Relaxed structures from a DFT study of interstitial W in MoO3 (Pnma)

They can include metastable forms and reference structures, such as a clean host or a free molecule. Learned potentials proposed many of the starting structures, and made any amorphous part.

A periodic cell (Mo64O192W, charge +3, atomic moments summing to 0.9 μB), relaxed in r2SCAN+rVV10:
257
Lattice="0 0 -15.6142 13.7642 0 -7.8071 0 -14.7136 -7.8071" pbc="T T T"
Mo 12.361 -11.955 -27.632
O 8.087 -13.765 -27.334
O 12.871 -13.794 -27.304
O 10.713 -11.955 -27.334
O 12.871 -10.116 -27.304
Mo 8.399 -13.929 -25.606
Mo 8.4 -9.98 -25.605
O 10.05 -14.065 -25.54
O 10.051 -9.844 -25.541
O 12.635 -11.956 -25.412
O 12.496 -8.261 -25.435
O 5.998 -13.747 -25.35
O 8.281 -11.954 -25.174
O 10.63 -11.955 -23.768
Mo 12.638 -11.955 -23.717
Mo 12.325 -8.255 -23.702
Mo 12.32 -4.586 -23.721
O 10.66 -4.56 -23.579
O 8.115 -13.618 -23.501
O 8.118 -10.288 -23.503
O 8.108 -6.38 -23.454
O 12.93 -13.855 -23.391
O 12.929 -10.055 -23.39
O 10.674 -8.308 -23.446
O 12.86 -6.421 -23.403
O 12.861 -2.746 -23.418
O 3.105 -13.802 -23.263
O 5.584 -11.955 -23.35
W 8.957 -11.954 -23.204
Mo 1.444 -13.793 -23.096
O 9.692 -13.286 -21.68
O 9.693 -10.62 -21.679
Mo 8.376 -6.306 -21.734
O 7.615 -11.953 -21.584
O 12.39 -11.955 -21.579
O 10.03 -6.305 -21.599
O 9.994 -2.744 -21.612
O 12.604 -8.26 -21.529
O 7.902 -8.224 -21.476
O 5.924 -6.408 -21.476
O 12.527 -4.588 -21.537
O 12.595 -0.914 -21.536
O 1.227 -13.799 -21.37
O 6.058 -13.831 -21.436
O 3.75 -11.956 -21.353
O 1.228 -10.111 -21.37
O 6.056 -10.078 -21.435
O 7.78 -4.54 -21.445
O 3.692 -8.236 -21.314
Mo 8.115 -13.921 -21.204
Mo 5.404 -11.954 -21.213
Mo 8.116 -9.988 -21.201
Mo 5.344 -8.182 -21.196
Mo 12.305 -11.954 -19.82
O 10.628 -8.375 -19.762
Mo 12.3 -8.283 -19.823
Mo 12.317 -4.596 -19.81
Mo 12.342 -0.931 -19.817
O 10.68 -0.967 -19.699
O 8.093 -6.424 -19.613
O 10.661 -4.555 -19.624
O 8.123 -2.747 -19.559
O 8.119 -13.801 -19.487
O 12.853 -13.782 -19.533
O 0.904 -11.955 -19.505
O 5.667 -11.955 -19.494
O 10.663 -11.952 -19.542
O 8.12 -10.106 -19.485
O 12.854 -10.127 -19.532
O 0.937 -8.276 -19.474
O 5.634 -8.274 -19.481
O 12.81 -6.447 -19.504
O 12.884 -2.762 -19.506
O 3.115 -13.781 -19.384
O 3.115 -10.13 -19.384
O 3.108 -6.407 -19.364
O 5.647 -4.571 -19.432
Mo 1.458 -13.799 -19.195
Mo 1.458 -10.111 -19.195
Mo 1.45 -6.419 -19.19
Mo 8.335 -6.466 -17.868
Mo 8.336 -2.813 -17.839
O 9.99 -6.498 -17.728
O 9.987 -2.754 -17.652
O 5.99 -13.78 -17.565
O 10.01 -13.806 -17.589
O 12.564 -11.955 -17.642
O 5.988 -10.129 -17.565
O 10.01 -10.101 -17.585
O 7.776 -8.269 -17.584
O 12.486 -8.295 -17.645
O 5.943 -6.441 -17.574
O 7.8 -4.619 -17.552
O 12.56 -4.601 -17.636
O 12.497 -0.936 -17.629
O 1.256 -13.771 -17.464
O 7.855 -11.954 -17.477
O 1.255 -10.138 -17.464
O 1.24 -6.41 -17.465
O 1.215 -2.749 -17.47
O 5.952 -2.747 -17.525
O 7.774 -0.948 -17.486
Mo 8.365 -13.796 -17.424
O 3.777 -11.954 -17.428
Mo 8.365 -10.113 -17.418
O 3.774 -8.282 -17.429
O 3.763 -4.587 -17.407
O 3.786 -0.896 -17.409
Mo 5.427 -8.277 -17.257
Mo 5.428 -11.954 -17.249
Mo 5.416 -4.603 -17.246
Mo 5.436 -0.906 -17.246
Mo 12.332 -11.955 -15.922
Mo 12.323 -8.282 -15.91
Mo 12.321 -4.612 -15.915
Mo 12.327 -0.941 -15.896
O 10.662 -4.641 -15.774
O 10.671 -11.956 -15.748
O 10.67 -8.291 -15.686
O 8.121 -6.473 -15.701
O 8.158 -13.838 -15.592
O 12.863 -13.791 -15.606
O 0.868 -11.954 -15.575
O 8.156 -10.074 -15.589
O 12.863 -10.12 -15.606
O 0.965 -8.243 -15.618
O 12.864 -6.45 -15.611
O 0.921 -4.58 -15.596
O 8.108 -2.809 -15.648
O 12.861 -2.776 -15.597
O 0.911 -0.909 -15.614
O 10.676 -0.888 -15.64
O 3.134 -13.791 -15.468
O 5.653 -11.956 -15.522
O 3.133 -10.117 -15.469
O 5.652 -8.303 -15.532
O 3.131 -6.41 -15.451
O 5.646 -4.626 -15.52
O 3.108 -2.748 -15.469
O 5.653 -0.881 -15.503
Mo 1.477 -13.86 -15.298
Mo 1.476 -10.048 -15.298
Mo 1.472 -6.397 -15.29
Mo 1.45 -2.743 -15.293
Mo 8.345 -6.496 -13.967
Mo 8.378 -2.893 -13.93
O 9.997 -6.454 -13.802
O 10.032 -2.898 -13.799
Mo 8.395 -13.777 -13.741
O 10.045 -13.745 -13.687
O 7.843 -11.956 -13.685
O 12.501 -11.955 -13.74
O 10.047 -10.166 -13.691
Mo 8.397 -10.134 -13.736
O 12.597 -8.283 -13.727
O 5.949 -6.473 -13.652
O 12.527 -4.609 -13.73
O 5.925 -2.788 -13.668
O 7.909 -0.971 -13.669
O 12.605 -0.937 -13.723
O 1.251 -13.81 -13.58
O 5.976 -13.778 -13.635
O 1.251 -10.099 -13.58
O 5.975 -10.133 -13.634
O 7.807 -8.282 -13.617
O 1.236 -6.434 -13.568
O 7.778 -4.657 -13.649
O 1.235 -2.744 -13.568
O 3.769 -11.955 -13.49
O 3.771 -8.293 -13.492
O 3.747 -4.642 -13.497
O 3.692 -0.961 -13.508
Mo 5.343 -1.014 -13.39
Mo 5.421 -11.955 -13.343
Mo 5.424 -8.304 -13.333
Mo 5.401 -4.654 -13.349
Mo 12.342 -8.265 -12.009
Mo 12.318 -4.601 -12.004
Mo 12.3 -0.913 -12.017
O 10.628 -0.821 -11.959
O 10.68 -8.232 -11.892
O 8.123 -6.444 -11.755
O 10.662 -4.64 -11.818
O 8.095 -2.773 -11.812
O 0.891 -11.955 -11.729
O 8.088 -10.144 -11.72
O 0.9 -8.284 -11.689
O 12.883 -6.435 -11.697
O 0.91 -4.612 -11.701
O 12.81 -2.749 -11.697
O 0.937 -0.92 -11.667
O 5.634 -0.922 -11.675
O 3.093 -13.789 -11.553
O 5.673 -11.956 -11.604
O 3.094 -10.121 -11.553
O 5.662 -8.304 -11.602
O 5.647 -4.625 -11.626
O 3.109 -2.789 -11.557
O 3.102 -6.459 -11.54
Mo 1.434 -13.79 -11.387
Mo 1.435 -10.12 -11.387
Mo 1.444 -6.449 -11.386
Mo 1.451 -2.777 -11.383
Mo 8.334 -2.731 -10.067
Mo 8.335 -6.383 -10.033
O 9.989 -2.697 -9.924
O 9.987 -6.444 -9.847
O 7.797 -4.576 -9.751
O 12.558 -4.595 -9.828
O 5.943 -2.754 -9.77
O 7.776 -0.929 -9.779
O 12.484 -0.901 -9.839
O 1.218 -13.774 -9.663
O 5.997 -10.163 -9.736
O 1.218 -10.136 -9.664
O 7.773 -8.246 -9.682
O 1.216 -6.446 -9.663
O 5.949 -6.449 -9.717
O 1.241 -2.785 -9.658
O 3.688 -11.957 -9.62
O 3.784 -8.302 -9.602
O 3.763 -4.608 -9.6
O 3.775 -0.912 -9.622
Mo 5.339 -11.955 -9.48
Mo 5.428 -0.918 -9.451
Mo 5.435 -8.289 -9.44
Mo 5.415 -4.592 -9.44
Mo 12.322 -0.915 -8.104
O 8.119 -2.726 -7.896
O 10.669 -0.904 -7.88
O 0.911 -11.955 -7.778
O 0.913 -8.287 -7.807
O 0.923 -4.616 -7.788
O 0.966 -0.952 -7.811
O 5.652 -8.315 -7.696
O 3.11 -6.447 -7.662
O 5.647 -4.569 -7.713
O 5.653 -0.895 -7.726
O 3.105 -10.11 -7.649
O 3.131 -2.784 -7.645
Mo 1.445 -10.117 -7.481
Mo 1.451 -6.453 -7.486
Mo 1.473 -2.798 -7.483
Mo 8.342 -2.703 -6.165
O 1.236 -6.452 -5.761
O 1.236 -2.761 -5.761
O 5.951 -2.724 -5.846
O 7.809 -0.916 -5.809
O 3.747 -4.553 -5.689
O 3.771 -0.902 -5.685
Mo 5.401 -4.542 -5.541
Mo 5.425 -0.893 -5.525
O 0.91 -4.584 -3.894
O 0.899 -0.911 -3.882
O 5.663 -0.892 -3.794
O 3.102 -2.736 -3.733
Mo 1.443 -2.747 -3.579

A periodic cell (Mo32O96W, charge +3, atomic moments summing to 0.9 μB), relaxed in r2SCAN+rVV10 with forces of up to 0.50 eV/Å left:
129
Lattice="0 7.3568 -7.8071 0 -7.3568 -7.8071 -13.7642 0 0" pbc="T T T"
Mo -5.322 0.997 -13.907
O -1.286 -0.903 -13.756
O -3.675 0.967 -13.762
O -7.855 0.891 -13.702
O -9.651 -1.38 -13.571
O -5.995 -0.894 -13.604
O -12.628 0.912 -13.61
Mo -8.014 -0.807 -13.169
Mo -1.487 -0.914 -12.026
Mo -1.471 2.759 -12.027
O -3.13 2.77 -11.853
O -0.947 -2.76 -11.761
O -3.146 -0.909 -11.841
O -5.648 -2.758 -11.74
O -12.916 -0.945 -11.747
O -10.694 0.806 -11.69
O -5.661 0.913 -11.748
O -0.942 0.916 -11.7
O -8.067 2.591 -11.7
O -12.866 2.744 -11.714
O -10.725 -2.746 -11.524
O -8.045 -0.765 -11.469
Mo -12.389 -2.759 -11.369
Mo -12.35 0.894 -11.447
Mo -5.407 -2.755 -10.001
Mo -5.397 0.926 -10.01
O -7.832 4.6 -9.977
Mo -5.379 4.601 -10.049
O -3.758 -2.755 -9.865
O -3.747 0.923 -9.879
Mo -8.329 2.727 -9.913
O -3.733 4.598 -9.868
O -1.264 -4.561 -9.845
O -1.264 -0.96 -9.845
O -9.981 2.691 -9.816
O -1.308 2.764 -9.83
O -5.951 -4.599 -9.697
O -12.613 -2.756 -9.658
O -7.805 -2.752 -9.679
O -5.953 -0.91 -9.702
O -12.512 0.879 -9.717
O -5.947 2.773 -9.731
O -12.633 4.599 -9.708
O -9.966 -4.624 -9.58
O -9.97 -0.889 -9.557
O -7.769 0.945 -9.531
Mo -8.323 -4.594 -9.407
Mo -8.325 -0.911 -9.396
Mo -1.5 -4.57 -8.124
Mo -1.501 -0.952 -8.124
Mo -1.534 2.692 -8.115
Mo -1.533 6.498 -8.114
O -3.16 -4.557 -7.959
O -3.16 -0.962 -7.959
O -10.755 4.626 -7.966
O -12.986 2.692 -7.878
O -3.194 2.746 -7.926
O -8.211 6.047 -7.856
O -3.192 6.446 -7.924
O -12.988 6.497 -7.863
O -5.583 -6.448 -7.814
O -1.007 -6.409 -7.833
O -12.863 -4.603 -7.821
O -5.664 -2.752 -7.823
O -0.932 -2.761 -7.78
O -12.861 -0.922 -7.814
O -5.589 0.931 -7.811
O -1.008 0.886 -7.834
O -8.23 3.159 -7.833
O -5.598 4.606 -7.822
O -0.958 4.595 -7.792
O -10.686 -2.766 -7.68
O -10.679 -6.543 -7.615
O -8.109 -4.522 -7.63
O -8.096 -0.995 -7.622
O -10.68 1.022 -7.611
Mo -12.721 4.594 -7.573
Mo -12.347 -6.443 -7.52
Mo -12.347 -2.764 -7.501
Mo -12.348 0.918 -7.519
W -9.153 4.619 -7.231
Mo -5.355 -2.754 -6.106
Mo -5.322 0.85 -6.096
Mo -5.358 4.596 -6.11
O -3.704 -2.755 -6.009
O -3.675 0.878 -5.96
O -1.257 -4.608 -5.942
O -1.258 -0.914 -5.942
O -7.905 0.957 -5.892
O -1.284 2.737 -5.949
O -12.488 4.579 -5.886
O -3.71 4.587 -5.938
O -5.926 -4.59 -5.823
O -12.564 -2.766 -5.774
O -5.93 -0.918 -5.815
O -12.636 0.933 -5.804
O -6.013 2.736 -5.811
O -9.67 3.268 -5.757
O -7.581 4.61 -5.761
O -10.093 -4.573 -5.715
Mo -8.447 -4.557 -5.743
O -7.9 -2.761 -5.672
O -10.098 -0.961 -5.709
Mo -8.452 -0.963 -5.742
Mo -8.038 2.659 -5.381
Mo -1.471 -0.922 -4.22
Mo -1.484 2.75 -4.218
O -5.595 -2.76 -3.971
O -3.13 -0.929 -4.046
O -3.142 2.743 -4.031
O -0.935 -2.76 -3.919
O -12.865 -0.911 -3.914
O -8.05 -0.755 -3.9
O -5.656 0.941 -3.944
O -0.938 0.919 -3.892
O -10.695 1.029 -3.89
O -12.912 2.78 -3.927
O -10.696 -2.761 -3.752
O -8.037 2.63 -3.679
Mo -12.361 -2.761 -3.629
Mo -12.35 0.939 -3.641
Mo -5.395 0.922 -2.206
Mo -8.322 -0.877 -2.115
O -3.745 0.921 -2.072
O -1.306 -0.93 -2.022
O -9.974 -0.838 -2.025
O -5.946 -0.925 -1.935
O -12.507 0.943 -1.909
O -7.763 0.906 -1.739

A periodic cell (Mo64O192W, charge +3, atomic moments summing to 0.9 μB), relaxed in r2SCAN+rVV10 with forces of up to 0.15 eV/Å left:
257
Lattice="0 0 -15.6142 13.7642 0 -7.8071 0 -14.7136 -7.8071" pbc="T T T"
Mo 12.316 -11.959 -27.645
O 10.661 -11.953 -27.461
O 8.118 -13.771 -27.363
O 12.862 -10.115 -27.367
O 12.868 -13.786 -27.331
Mo 8.377 -10.115 -25.68
Mo 8.367 -13.79 -25.645
O 10.022 -13.78 -25.499
O 12.53 -11.936 -25.463
O 10.027 -10.116 -25.499
O 12.529 -8.295 -25.463
O 7.802 -11.932 -25.348
O 6.015 -13.79 -25.205
Mo 12.321 -11.95 -23.737
Mo 12.319 -8.281 -23.737
Mo 12.327 -4.613 -23.739
O 10.668 -4.598 -23.569
O 10.662 -11.952 -23.547
O 10.661 -8.281 -23.545
O 8.183 -13.781 -23.436
O 12.863 -13.784 -23.443
O 5.585 -11.566 -23.448
O 8.167 -10.113 -23.449
O 12.853 -10.116 -23.413
O 8.183 -6.448 -23.436
O 12.86 -6.447 -23.442
O 12.865 -2.779 -23.413
O 3.115 -13.694 -23.212
Mo 1.449 -13.8 -23.123
W 4.641 -10.112 -22.872
Mo 8.381 -2.695 -21.753
Mo 8.45 -13.895 -21.725
Mo 8.395 -10.114 -21.737
Mo 8.447 -6.333 -21.725
O 10.101 -13.854 -21.592
O 12.537 -11.965 -21.554
O 10.047 -10.118 -21.569
O 12.536 -8.266 -21.553
O 10.098 -6.376 -21.589
O 12.542 -4.609 -21.554
O 10.034 -2.716 -21.606
O 12.538 -0.923 -21.56
O 5.875 -13.811 -21.523
O 7.744 -11.988 -21.457
O 1.311 -10.115 -21.493
O 7.747 -8.241 -21.452
O 5.885 -6.42 -21.522
O 7.853 -4.571 -21.451
O 1.17 -13.788 -21.402
O 4.105 -11.469 -21.42
O 6.186 -10.113 -21.385
O 4.106 -8.754 -21.42
Mo 5.742 -12.092 -21.047
Mo 5.744 -8.138 -21.044
Mo 12.307 -11.962 -19.833
Mo 12.306 -8.268 -19.832
Mo 12.325 -4.585 -19.83
Mo 12.328 -0.915 -19.833
O 10.645 -11.972 -19.671
O 10.644 -8.259 -19.671
O 10.666 -4.568 -19.655
O 10.673 -0.907 -19.654
O 8.109 -13.773 -19.606
O 8.153 -10.115 -19.581
O 8.108 -6.451 -19.603
O 8.137 -2.739 -19.584
O 12.843 -13.797 -19.509
O 3.117 -13.695 -19.489
O 0.894 -11.931 -19.547
O 12.825 -10.115 -19.529
O 0.893 -8.297 -19.548
O 3.116 -6.53 -19.486
O 12.841 -6.433 -19.508
O 5.683 -4.644 -19.468
O 12.866 -2.747 -19.532
O 5.735 -12.076 -19.355
O 5.735 -8.153 -19.352
Mo 1.462 -13.779 -19.25
O 3.076 -10.11 -19.335
Mo 1.415 -10.113 -19.177
Mo 1.461 -6.449 -19.249
Mo 8.352 -13.806 -17.856
Mo 8.351 -6.421 -17.855
Mo 8.36 -2.744 -17.858
Mo 8.376 -10.114 -17.832
O 10.005 -13.818 -17.716
O 10.027 -10.113 -17.672
O 10.004 -6.409 -17.713
O 10.013 -2.743 -17.698
O 12.554 -0.915 -17.656
O 12.489 -11.958 -17.641
O 7.823 -11.95 -17.562
O 7.823 -8.277 -17.562
O 12.488 -8.274 -17.64
O 7.817 -4.597 -17.568
O 12.531 -4.564 -17.646
O 5.982 -2.754 -17.588
O 1.286 -13.768 -17.522
O 6.012 -13.793 -17.47
O 1.189 -10.113 -17.465
O 5.979 -10.113 -17.539
O 1.284 -6.463 -17.521
O 6.01 -6.434 -17.469
O 3.805 -4.625 -17.456
O 1.22 -2.76 -17.489
O 7.837 -0.91 -17.523
O 3.81 -11.955 -17.42
O 3.81 -8.266 -17.416
O 3.802 -0.885 -17.37
Mo 5.459 -11.955 -17.259
Mo 5.46 -8.271 -17.255
Mo 5.454 -4.587 -17.236
Mo 5.456 -0.927 -17.227
Mo 12.263 -12.037 -15.923
Mo 12.262 -8.193 -15.923
Mo 12.29 -4.545 -15.925
Mo 12.329 -0.905 -15.933
O 10.605 -11.982 -15.752
O 10.632 -4.541 -15.769
O 10.67 -0.919 -15.763
O 8.151 -13.782 -15.687
O 8.103 -10.113 -15.681
O 10.604 -8.246 -15.749
O 8.151 -6.444 -15.686
O 8.126 -2.782 -15.668
O 12.776 -13.835 -15.629
O 0.907 -11.949 -15.618
O 12.854 -10.115 -15.612
O 0.905 -8.28 -15.616
O 12.774 -6.395 -15.628
O 0.916 -4.609 -15.634
O 12.866 -2.738 -15.605
O 0.935 -0.924 -15.615
O 3.112 -13.782 -15.469
O 5.671 -11.899 -15.495
O 3.09 -10.113 -15.486
O 5.674 -8.33 -15.493
O 3.11 -6.446 -15.467
O 5.638 -4.543 -15.513
O 3.114 -2.795 -15.491
O 5.688 -0.994 -15.482
Mo 1.451 -13.791 -15.315
Mo 1.431 -10.114 -15.301
Mo 1.449 -6.438 -15.314
Mo 1.458 -2.768 -15.314
Mo 8.359 -13.765 -13.956
Mo 8.381 -10.113 -13.952
Mo 8.36 -6.461 -13.955
Mo 8.38 -2.818 -13.946
O 10.011 -13.784 -13.777
O 12.517 -11.957 -13.764
O 10.036 -10.114 -13.83
O 12.514 -8.273 -13.763
O 10.013 -6.441 -13.777
O 12.538 -4.594 -13.752
O 10.034 -2.797 -13.799
O 5.993 -13.804 -13.697
O 7.818 -11.935 -13.66
O 7.82 -8.291 -13.658
O 5.992 -6.421 -13.697
O 12.544 -0.908 -13.747
O 1.213 -13.791 -13.595
Mo 5.372 -11.941 -13.58
O 1.212 -10.115 -13.573
Mo 5.373 -8.286 -13.575
O 1.211 -6.437 -13.594
O 7.833 -4.624 -13.63
O 1.244 -2.771 -13.588
O 5.998 -2.81 -13.587
O 7.853 -0.941 -13.643
O 3.721 -11.937 -13.549
O 5.888 -10.114 -13.53
O 3.721 -8.289 -13.546
O 3.784 -4.64 -13.483
O 3.748 -1.04 -13.498
Mo 5.405 -1.046 -13.368
Mo 5.436 -4.665 -13.309
Mo 12.315 -8.27 -12.03
Mo 12.328 -4.6 -12.025
Mo 12.326 -0.931 -12.023
O 8.163 -10.115 -11.791
O 10.659 -8.276 -11.845
O 10.672 -4.606 -11.846
O 8.136 -2.776 -11.776
O 10.667 -0.947 -11.85
O 5.697 -12.102 -11.707
O 0.886 -11.957 -11.706
O 0.886 -8.272 -11.707
O 5.701 -8.125 -11.706
O 8.118 -6.455 -11.749
O 12.866 -6.444 -11.716
O 0.895 -4.593 -11.711
O 12.867 -2.769 -11.725
O 0.953 -0.91 -11.719
O 5.678 -0.877 -11.661
O 3.084 -13.801 -11.602
O 3.071 -10.115 -11.564
O 3.082 -6.425 -11.601
O 5.664 -4.68 -11.571
O 3.116 -2.801 -11.544
Mo 1.429 -13.802 -11.409
Mo 1.408 -10.114 -11.429
Mo 1.427 -6.426 -11.408
Mo 1.456 -2.758 -11.403
Mo 8.36 -2.771 -10.05
O 5.914 -10.114 -9.97
Mo 8.367 -6.439 -10.03
Mo 5.455 -11.993 -9.932
Mo 5.455 -8.235 -9.928
O 10.022 -6.451 -9.885
O 10.014 -2.77 -9.892
O 3.802 -12.017 -9.794
O 3.802 -8.209 -9.797
O 12.551 -4.602 -9.849
O 5.987 -2.76 -9.769
O 12.532 -0.952 -9.84
O 7.819 -0.916 -9.765
O 1.243 -13.814 -9.679
O 1.148 -10.113 -9.699
O 7.803 -8.297 -9.735
O 1.242 -6.418 -9.678
O 7.839 -4.605 -9.715
O 1.219 -2.755 -9.681
O 6.016 -6.437 -9.591
O 3.804 -4.629 -9.558
O 3.804 -0.888 -9.646
Mo 5.458 -4.586 -9.416
Mo 5.454 -0.925 -9.43
Mo 12.29 -0.971 -8.119
O 3.046 -10.112 -7.99
O 10.632 -0.973 -7.964
O 8.128 -2.73 -7.861
O 0.807 -12.025 -7.849
O 5.586 -8.658 -7.833
O 0.803 -8.205 -7.846
O 0.936 -4.593 -7.809
O 0.919 -0.907 -7.825
O 5.689 -4.527 -7.67
O 3.116 -2.724 -7.68
O 5.641 -0.967 -7.706
Mo 1.075 -10.115 -7.565
O 3.114 -6.542 -7.597
Mo 1.448 -6.43 -7.507
Mo 1.459 -2.749 -7.506
O 1.169 -6.439 -5.787
O 1.244 -2.747 -5.78
O 5.993 -2.703 -5.777
O 7.833 -0.889 -5.824
O 3.751 -4.484 -5.689
O 3.782 -0.872 -5.68
Mo 5.407 -4.47 -5.56
Mo 5.434 -0.847 -5.507
O 0.952 -4.605 -3.909
O 0.897 -0.922 -3.906
O 5.661 -0.831 -3.767
O 3.117 -2.715 -3.739
Mo 1.457 -2.757 -3.597

A periodic cell (Mo32O96W, charge +3, atomic moments summing to 0.9 μB), relaxed in r2SCAN+rVV10 with forces of up to 0.21 eV/Å left:
129
Lattice="0 7.3568 -7.8071 0 -7.3568 -7.8071 -13.7642 0 0" pbc="T T T"
O -3.94 1.443 -14.013
O -1.187 -0.914 -13.71
O -8.075 0.894 -13.704
O -5.706 -0.85 -13.59
O -12.565 0.906 -13.609
O -10.05 -1.083 -13.507
Mo -8.399 -0.936 -13.407
Mo -4.557 0.31 -12.812
Mo -1.219 -0.912 -12.014
O -3.207 -0.55 -12.03
Mo -1.447 2.752 -12.02
O -5.663 -2.837 -11.771
O -3.094 2.605 -11.752
O -0.921 -2.815 -11.705
O -12.944 -0.936 -11.71
O -8.072 -0.93 -11.687
O -0.826 0.98 -11.702
O -12.811 2.774 -11.746
O -8.103 2.75 -11.683
O -10.68 -2.784 -11.556
O -10.658 0.88 -11.644
O -5.591 1.061 -11.63
Mo -12.335 -2.819 -11.424
Mo -12.306 0.956 -11.427
Mo -5.347 -2.666 -10.027
O -3.696 -2.498 -9.991
O -1.37 -0.917 -9.875
O -1.16 -4.634 -9.826
O -7.765 -2.808 -9.812
O -5.966 -0.924 -9.771
O -7.781 0.909 -9.76
O -1.204 2.781 -9.841
O -7.81 4.597 -9.765
O -3.731 4.617 -9.792
O -10.068 -4.625 -9.679
O -12.587 -2.792 -9.703
O -9.98 -0.944 -9.67
O -12.505 0.92 -9.704
O -3.779 0.886 -9.666
O -10.02 2.73 -9.667
O -12.554 4.599 -9.692
O -5.516 -4.624 -9.605
Mo -5.434 0.945 -9.553
O -5.937 2.761 -9.621
Mo -5.378 4.576 -9.644
Mo -8.415 -4.611 -9.539
Mo -8.327 -0.953 -9.51
Mo -8.367 2.756 -9.505
O -3.157 -4.594 -8.153
Mo -1.321 -4.605 -8.133
Mo -1.468 -0.906 -8.123
Mo -1.455 2.76 -8.126
Mo -1.428 6.412 -8.148
O -5.621 -6.359 -8.028
O -3.114 2.784 -7.963
O -5.599 -2.989 -7.944
O -0.934 -2.788 -7.853
O -12.868 -0.927 -7.858
O -0.932 -6.427 -7.824
O -12.955 -4.606 -7.816
O -8.164 -4.591 -7.811
O -8.096 -0.963 -7.776
O -3.104 -0.975 -7.825
O -5.682 0.862 -7.76
O -0.944 0.905 -7.85
O -12.858 2.746 -7.816
O -8.135 2.764 -7.772
O -0.917 4.604 -7.811
O -5.593 4.663 -7.801
O -12.886 6.435 -7.822
O -8.075 6.447 -7.76
O -3.068 6.467 -7.807
O -10.661 -6.427 -7.657
O -10.67 -2.769 -7.731
O -10.65 0.914 -7.662
O -10.667 4.589 -7.705
W -4.975 -4.736 -7.566
Mo -12.315 -6.461 -7.522
Mo -12.317 -2.739 -7.53
Mo -12.305 0.913 -7.52
Mo -12.317 4.577 -7.522
O -6.142 -4.609 -6.054
O -1.346 -4.601 -5.968
O -4.038 -3.241 -6.046
O -1.144 -0.952 -5.98
O -1.269 2.735 -5.972
Mo -5.36 4.53 -5.969
O -7.699 -2.735 -5.857
O -7.824 0.922 -5.893
Mo -5.34 0.939 -5.92
O -3.688 0.963 -5.928
O -5.918 2.743 -5.941
O -3.703 4.521 -5.881
O -7.709 4.613 -5.895
O -12.521 -2.755 -5.806
O -10.03 -0.948 -5.76
O -5.871 -0.935 -5.798
O -12.556 0.895 -5.8
O -12.542 4.598 -5.792
O -10.025 -4.457 -5.748
O -9.987 2.822 -5.726
Mo -8.378 -4.654 -5.603
Mo -5.624 -2.726 -5.574
Mo -8.379 -0.884 -5.606
Mo -8.331 2.783 -5.611
Mo -1.458 -0.958 -4.273
O -3.124 -1.073 -4.214
Mo -1.441 2.725 -4.248
O -5.689 0.985 -3.999
O -3.087 2.73 -3.959
O -0.918 -2.778 -3.925
O -12.864 -0.935 -3.92
O -8.13 -0.911 -3.88
O -0.95 0.879 -3.926
O -12.87 2.72 -3.935
O -8.065 2.763 -3.88
O -5.652 -2.846 -3.841
O -10.662 0.893 -3.798
O -10.633 -2.718 -3.74
Mo -12.287 -2.75 -3.604
Mo -12.314 0.883 -3.619
Mo -5.338 0.782 -2.26
O -3.686 0.635 -2.214
O -1.324 -0.942 -2.062
O -5.978 -0.947 -2.018
O -7.766 0.949 -2.007
O -12.542 0.911 -1.887
O -9.985 -0.881 -1.814
Mo -8.33 -0.907 -1.681
